Crystal, Symmetry, Case, Theory, Cell volume per atom [A^3/atom], experiment
Ta₃Be₂SiC, Fd3̄m, spin-restricted, DFT (r2SCAN), 12.7, -
LaBiNi₂O₆, R3, -, r²SCAN+U, 12.3, -
Ba2Pt8Ag2Zn7, C2/m, -, DFT (r2SCAN), 17.6, -
Li₂Mo₃N₂S₄, Cm, -, DFT (r2SCAN), 14.3, -
NbBO₄, I4₁/a, -, DFT (PBE), 8.3, NbBO4 (I41/amd): volume = 8.81 Å³/atom (diffraction)
VMn₂Co₃As₃, C222₁, -, DFT (r2SCAN), 14.1, -
CaTaF₇, Cmcm, -, hybrid DFT (HSE06), 17.6, -
MgAgAl, Cmcm, -, DFT (r2SCAN), 18.0, -
LuBe2F7, Cmmm, -, DFT (PBE), 20.9, -
CsRb₂Na₃P₂, P3m1, -, LAK, 34.0, -
OsAsP, Pmn21, -, DFT (r2SCAN), 15.9, -
Ba2Pb2Al2O7, P-3, -, DFT (r2SCAN), 16.9, -
CsTlSnSe₃, P1̄, -, r²SCAN+rVV10, 38.0, -
Li₂WO₄, Cmcm, -, DFT (PBE), 12.4, Li2WO4 (C2/c): volume = 10.36 Å³/atom (diffraction)
TlCu3Te2, C2/m, -, DFT (r2SCAN), 23.0, -
gorceixite (BaAl₃(HPO₄)(PO₄)(OH)₆), Cm, -, r²SCAN+rVV10, 9.2, -
Mo5SiP2, I4/mcm, -, DFT (PBE), 14.1, -
CsTl2VS4, I-42m, -, DFT (PBE), 31.3, -
VW2RuP4, Pc, no spin, DFT (r2SCAN), 13.9, -
TiMo₈Pt, P2/m, spin-restricted, DFT (PBE), 15.8, -
Mn₂Pt₅Zn, P4mm, -, DFT (r2SCAN), 14.7, -
NaCa₂Pd₃As₃, P6̄m2, -, DFT (r2SCAN), 20.9, -
Na₃Co₂AlO₆, P3̄m1, -, DFT (r2SCAN), 9.3, -
CsVTe₃, P6₃/mmc, -, DFT (PBE), 36.3, -